DFT results

Compound  Symmetry  Case  Method  Result  experimental value
triclinic Ba2Mg(CO3)2(C2O4)  P-1  -  PBE0  computed energy band gap 5.7 eV  -
monoclinic Pb3GeO5  P2_1  -  DFT-PBE  density 7.85 g/cc; energy relative to the most stable decomposition products 26 meV/atom; cohesive energy 4.43 eV/atom  -
rhombohedral PbHfO3 (lead hafnium oxide)  R3c  compare: mixture  RPBE  volume calculated with the RPBE functional 15.13 Å3/atom; ΔEf (RPBE) -2.356 eV/atom  PbHfO3 (Pbam): volume 14.10 Å³/atom (100 K, diffraction)
rhombohedral Li6Dy4S9 (lithium dysprosium sulfide)  R3m  -  DFT-r2SCAN  formation enthalpy -2.0 eV/atom  -
triclinic P4S12  P1  -  r2SCAN+D4  formation enthalpy -0.1 eV/atom  -
tetragonal UON  P4/nmm  -  DFT-HSE06  computed minimum direct band gap 1.43 eV  -
tetragonal Mn2CoP2 (manganese cobalt phosphide)  P4_2/nmc  -  DFT-r2SCAN  highest magnetic moment on any atom 3.42 Bohr magnetons; net magnetization 0.00 T; absolute DOS spin polarization at EF 0.0 %; magnetic energy difference ΔE = E_other − EFM (lowest-energy other order) -54 meV per magnetic atom  -
rhombohedral RbScSe2 (rubidium scandium selenide)  R-3m  -  r2SCANh  computed minimum direct band gap 3.04 eV; density 4.35 g/cc  -
alpha-NaFeO2-type LiFeO2  -  -  r2SCAN+U  atomic volume 9 Å3/atom  -
ScUO4  P21/c  -  DFT-r2SCAN  formation enthalpy -3.7 eV/atom  -
cubic V-Al compound V13Al3  Pm-3m  -  DFT-r2SCAN  highest magnetic moment on any atom 1.63 Bohr magnetons; absolute DOS spin polarization at EF 60 %; magnetic energy difference ΔE = E_other − EFM (lowest-energy other order) -125 meV per magnetic atom  -
tetragonal KCuNiF6 (potassium copper nickel fluoride)  P4_2/mmc  element: Cu  r2SCAN+U+V  average U value from linear response theory with r²SCAN 6.11 eV; metal–ligand ⟨V⟩ (LR, r2SCAN) 1.01 eV  -
monoclinic TlAcF6 (thallium actinium fluoride)  P2_1/m  -  DFT-PBEsol  computed minimum direct band gap 2.62 eV  -
cubic K2NaCrF6 (potassium sodium chromium fluoride)  Fm-3m  -  r2SCAN+U  computed minimum direct band gap 4.15 eV  -
double perovskite Ca2InTaO6  -  -  DFT-r2SCAN  atomic volume 12 Å3/atom  -
tetragonal Cs2SbBrCl4  I4mm  -  DFT-HSE06  computed minimum direct band gap 4.14 eV  -
rhombohedral Ca3AgOsO6 (calcium silver osmium oxide)  R-3c  -  DFT-r2SCAN  formation enthalpy -2.2 eV/atom  -
cubic CuSb2 (copper antimonide)  Pa-3  -  DFT-r2SCAN  atomic volume 22 Å3/atom  -
orthorhombic Re-Ir-Ga compound ReIrGa6  Pmn2_1  -  DFT-r2SCAN  magnetic moment per atom 0.0 Bohr magnetons per atom  -
tetragonal Li2MgS2 (lithium magnesium sulfide)  P4_2/nmc  -  DFT-r2SCAN  atomic volume 18 Å3/atom  -
tetragonal Cd5OS4  I-4m2  -  DFT-HSE06  computed energy band gap 1.7 eV  -
Sb2O5  C2/c  -  DFT-r2SCAN  density 6.65 g/cc; energy relative to the most stable decomposition products -127 meV/atom; cohesive energy 4.17 eV/atom  density 6.7 g/cm³, cohesive energy 4.2 eV per atom
orthorhombic Ba3(ClO4)2Cl4  Imm2  -  DFT-HSE06  computed minimum direct band gap 6.89 eV  -
tetragonal Sr2Si(CN2)4  I-4  -  DD-r2SCANH with spin-orbit coupling  computed energy band gap 7.6 eV  -
tetragonal LiV3O4 (lithium vanadium oxide)  I4/mmm  -  DFT-HSE06  computed energy band gap 0.9 eV  -
Cs2AgPdCl5  P4/mmm  -  r2SCAN+rVV10  formation enthalpy -1.5 eV/atom  -
tetragonal UTa4Si3 (uranium tantalum silicide)  I4/mcm  -  DFT-PBE  magnetic moment per atom 0.1 Bohr magnetons per atom  -
rhombohedral LuGeSe3  R-3  -  r2SCAN+rVV10  magnetic moment per atom 0.0 Bohr magnetons per atom  -
Rb2AlHF4  P4/mmm  -  DFT-r2SCAN  atomic volume 18 Å3/atom  -
NiCoFeO4  Cm  -  r2SCAN+U  density 5.49 g/cc; energy relative to the most stable decomposition products 36 meV/atom  -
CuGaGeS4  I-4  -  DFT-r2SCAN  shear modulus 31 GPa; Young modulus 77 GPa  -
orthorhombic Sc2Se3 (scandium selenide)  Fddd  -  DFT-r2SCAN  shear modulus 35 GPa; Young modulus 87 GPa  -